Computed values

According to r²SCAN, RuGe (Pm-3m) (remark: doubtful: it includes the strain energy of another functional's geometry) has a formation energy of -0.23 eV per atom.
According to MACE-MPA-0 (machine-learned potential), W<sub>3</sub>Mo<sub>4</sub> (C2/m) has a formation energy of 0.00 eV per atom.
According to LDA, a 2D sheet of 1T-TiSe<sub>2</sub> (P-3m1) (1-layer slab) (remark: doubtful: it includes the strain energy of another functional's geometry) has a formation energy of -1.07 eV per atom.
At the PBEsol level, ordered Hf<sub>0.5</sub>Zr<sub>0.5</sub>S<sub>2</sub> (C2/m) (remark: doubtful: it includes the strain energy of another functional's geometry) shows a formation energy of -1.68 eV per atom.
At the MACE-MPA-0 (machine-learned potential) level, CoAg<sub>3</sub> (Pm-3m) (remark: not the ground state) shows a formation energy of 0.35 eV per atom.
At the r²SCAN level, CsCl-type SiRu (Pm-3m) shows a formation energy of -0.65 eV per atom. In experiments on SiRu (phase not stated), the formation enthalpy is -67 kJ/mol (298 K).
According to PBEsol, InAl<sub>2</sub>PAs<sub>2</sub> (Cm) has a formation energy of -0.38 eV per atom.
At the LDA level, Cu<sub>3</sub>VSe<sub>2</sub>S<sub>2</sub> (Cmm2) (remark: doubtful: it includes the strain energy of another functional's geometry) shows a formation energy of -0.58 eV per atom.
According to r²SCAN, luzonite Al<sub>0.25</sub>Ga<sub>0.75</sub>As has a formation energy of -0.50 eV per atom.
At the SevenNet-l3i5 (machine-learned potential) level, ZrS<sub>2</sub> (Pnma) shows a formation energy of -1.42 eV per atom. In experiments on ZrS2 (P-3m1), the formation enthalpy is -573 kJ/mol (powder, assessed value from the OECD NEA thermochemical review).
At the PBEsol level, Al4As3P (P-43m) shows a formation energy of -0.47 eV per atom.
According to PBEsol, ordered W<sub>0.75</sub>Mo<sub>0.25</sub>O<sub>3</sub> (P4mm) has a formation energy of -2.13 eV per atom.
According to PBE, Sr<sub>4</sub>In<sub>2</sub>PN (Amm2) has a formation energy of -0.57 eV per atom.
At the PBE level, PtPdCo<sub>2</sub>Si<sub>4</sub> (Pm) shows a formation energy of -0.59 eV per atom.
At the r²SCAN level, HfZrTi<sub>2</sub>O<sub>8</sub> (P2) (remark: doubtful: it includes the strain energy of another functional's geometry) shows a formation energy of -3.56 eV per atom.
At the MACE-MPA-0 (machine-learned potential) level, a 2D sheet of ordered GaTe<sub>0.5</sub>S<sub>0.5</sub> shows a formation energy of -0.48 eV per atom.